First-principles data

Formula  Space group  Case  Theory  Remark  Calculated band gap [eV]  experiment
tetragonal B<sub>2</sub>NP(100) slab  P-4m2  10.1-Å-thick slab  DFT-PBEsol  -  0.00  -
Sr2Hg4In2BiSb  Cm  -  DFT-r2SCAN  -  0.00  -
monoclinic Mo<sub>6</sub>NbW<sub>3</sub>(010) slab  P2<sub>1</sub>/m  6.7-Å-thick slab  DFT-HSE06  -  0.00  -
half-Heusler BiGdPd(110) slab  -  4.7-Å-thick slab  DFT-r2SCAN  -  0.25  bulk BiGdPd (F-43m): band gap 0.07 eV (polycrystal, thermal activation of resistivity above room temperature)
In3AlSe3S  P1  -  LMBJ  -  1.80  -
tetragonal Ag<sub>4</sub>Cu<sub>3</sub>(100) slab  I4mm  4.2-Å-thick slab  HISS  -  0.00  -
tetragonal Cu<sub>3</sub>NiSc<sub>4</sub>(110) slab  P4/mmm  11.2-Å-thick slab  DFT-HSE06  -  0.00  -
rhombohedral PbSSeSn(11-20) slab  R3m  6.3-Å-thick slab  DFT-r2SCAN  doubtful: the cells may differ in a second way, such as a distortion that only some of them made, so their differences needn't come from the stated change  0.61  -
germania  -  thin (001)-oriented layer, thickness ≈ 10 Å  DFT-HSE06  -  4.39  -
orthorhombic CuMg<sub>2</sub>Y<sub>2</sub>(010) slab  Ibam  13.5-Å-thick slab  HSE12  -  0.00  -
triclinic HgIn<sub>6</sub>Te<sub>4</sub>(110) slab  P-1  12.1-Å-thick slab  DFT-HSE06  -  0.00  -
Ti3MoAl2  Cmmm  -  DFT-PBEsol  -  0.00  -
Al<sub>3</sub>Ca<sub>3</sub>IrSi<sub>2</sub>  -  thin (10-10)-oriented layer, thickness t ≈ 12 Å (ordered-cell indices), Sr substitution at the outermost Ca sites  DFT-r2SCAN  -  0.00  -
monoclinic AsAuO<sub>3</sub>(100) slab  C2/m  4.8-Å-thick slab  HISS+SOC  -  2.92  -
triclinic ordered Rb<sub>0.75</sub>K<sub>0.25</sub>Cl<sub>2</sub>  P1  -  evGW0@r2SCAN  -  5.75  -
monoclinic Mo<sub>2</sub>S<sub>10</sub>Sn<sub>2</sub>W  Cm  -  PBEsol+DMFT  -  0.00  -